Computed values

[MACE-MPA-0 (machine-learned potential)] GaAlNP (R3m, #160), neutral P vacancy (V_P), 28-atom host supercell, chemical potentials taken from the elemental phases: formation energy = 1.89 eV
[LDA] FeC2N2Te2 (C2/m, #12) (remark: doubtful): mean electron effective mass = 0.49 electron masses
[PBEsol] ordered Ga0.8Al0.2P (Cm, #8), Si dopant on a P site (Si_P) (site 4 of 5), 1 of 15 replaced: substitution energy = 2.31 eV
[HSE06@PBE] BiSb3Se3Te3 (Cm), S substituting for Te (site 3 of 3), 1 in 9: theoretical widest gap near the Fermi level = 0.492 eV, theoretical gap between filled and empty levels = 0.492 eV
[PBEsol] LaPd2Zn (P63/mmc), neutral Zn vacancy, 32-atom cell: mean outward shift of the defect site's first shell of neighbours = -0.022 Å, largest shift of a host atom = 0.044 Å
[PBE+D3(BJ)] PtS2 (P-3m1, #164): volume = 17.2 Å³ per atom [expt.: volume 18.26 Å³/atom (diffraction)]
[r2SCAN] alpha′-Ag3In (Pm-3m), Au substituting for Ag, 1 in 24: substitution energy = -0.29 eV
[PBEsol] Y2ScAlO6 (P-6m2, #187), neutral Li interstitial (Li_i), simulation box of 30 atoms: largest shift of a host atom = 0.204 Å
[PBEsol] W2As3 (C2/m, #12), neutral antisite As on the W sublattice (As_W) (6-fold site), 30-site supercell, μ_As at the As-rich limit: formation energy = 1.92 eV
[PBEsol] RuNiGe2 (Pmc21, #26), (010)-oriented surface, 18.5 Å thick: surface energy = 2.75 J/m²
[HSE06] LaAlTa2O8 (Cm, #8): theoretical band gap = 4.76 eV
[PBE+D3(BJ)] ordered In0.5Ga0.5P (P3m1, #156), (11-20)-oriented surface, 8.0 Å thick: electron affinity = 3.73 eV
[PBE+D3(BJ)] BiSbTe3 (R3m, #160), sheet, 3-layer stack: theoretical band gap = 0.34 eV
[PBE] TaNbCN (Cm, #8): lattice constant a = 7.738 Å, lattice constant b = 3.003 Å, lattice constant c = 5.199 Å, density = 11.11 g/cm³, mean distance to the nearest neighbour = 2.231 Å, β of the conventional cell = 132.1 °
[MS2] ordered Si0.125Ge0.875 (R3, #146) (remark: doubtful: it includes the strain energy of another functional's geometry): energy of mixing from Si and Ge in the Ia-3 structure = 14.55 meV/atom
[LDA] Cs2SnBrCl5 (I4mm, #107): volume = 28.8 Å³ per atom